DFT results

Formula, Symmetry, Case, Functional, Remark, Result, observed
tetragonal Ta4WV, "P4/mmm, no. 123", -, PET-OMat-S (machine-learned potential), -, incompressibility 194 GPa, -
cubic Ca2ScNbO6, "Fm-3m, no. 225", -, DFT-PBEsol, -, electron band mass 0.56 m₀, -
orthorhombic Nb5Pd, "Cmmm, no. 65", +1% biaxial strain in the (010) plane, hybrid DFT (HSE06), -, density of states N(E) averaged over approximately E_F ± 0.2 eV 0.660 states/eV per atom; E_strain 2.807 meV/atom; ⟨σ_∥⟩ (tension positive) 2.599 GPa, -
tetragonal Ta2Nb2GeSi, "P4mm, no. 99", -, LAK, -, heat of formation -0.4 eV atom⁻¹, -
tetragonal SRO, "I4/mcm, no. 140", -, PET-OMat-S (machine-learned potential), -, min. optical phonon freq. at Γ (imag. as negative) -81.28 cm⁻¹, -
orthorhombic Al2B3As3Sb2, "Imm2, no. 44", at 16 GPa, DFT-PBEsol, -, a-axis lattice constant 3.350 Å; length of lattice vector b 3.605 Å; lattice parameter c 27.06 Å; mass per unit volume 5.635 g/cc; nearest-neighbor distance averaged over all atoms 2.111 Å, -
Ba3CdSn2O8, Pm, -, DFT-PBEsol, -, longitudinal sound velocity v_l (polycrystalline) 4.549 km s⁻¹; polycrystalline transverse sound velocity 2.408 km s⁻¹; elastic-constant Debye temperature T_D 318.4 K, -
rhombohedral In4BAs5, "R3m, no. 160", -, DFT (LDA), -, density of states N(E) averaged over approximately E_F ± 0.2 eV 0.051 states/eV per atom, -
zinc-blende ZnS, F-43m, +1% biaxial strain in the (111) plane, PET-OMat-S (machine-learned potential), -, cell volume per atom 20 Å³/atom, unstrained ZnS (F-43m): volume = 19.84 Å³/atom (diffraction)
monoclinic ZnMoO4 (zinc molybdate), "P2_1/c, no. 14", -, r2SCAN+D3(BJ), -, long-wavelength refractive index n_∞ averaged over polarisation directions 1.521, -
In3GaSeS3, Pm, -, PET-OMat-S (machine-learned potential), without LO-TO splitting, highest optical phonon frequency at Γ 327 cm⁻¹, -
rhombohedral Pt6SnPb5, "R32, no. 155", "-2.25% biaxial strain in the (0001) plane, other dimensions held", AM05, -, density of states N(E) averaged over approximately E_F ± 0.4 eV 0.438 states/eV per atom, -
trigonal V2STe3, "P-3m1, no. 164", -, DFT (r2SCAN), doubtful: it includes the strain energy of another functional's geometry, heat of formation -0.5 eV atom⁻¹, -
monoclinic MgHg2BeZn2S6, "Cm, no. 8", -, r2SCAN50, doubtful: it includes the strain energy of another functional's geometry, mixing energy relative to MgHg2Zn3S6 and MgHg2Be3S6 in the Cm structure 13.10 meV/atom, -
rhombohedral Pb6CdSTe6, "R3m, no. 160", -1.5% biaxial strain in the (0001) plane, DFT-PBEsol, -, calculated minimum direct band gap 0.563 eV, -
rhombohedral V3Mo3Sb2, "R32, no. 155", -, hybrid DFT (HSE06), -, heat of formation -0.2 eV atom⁻¹, -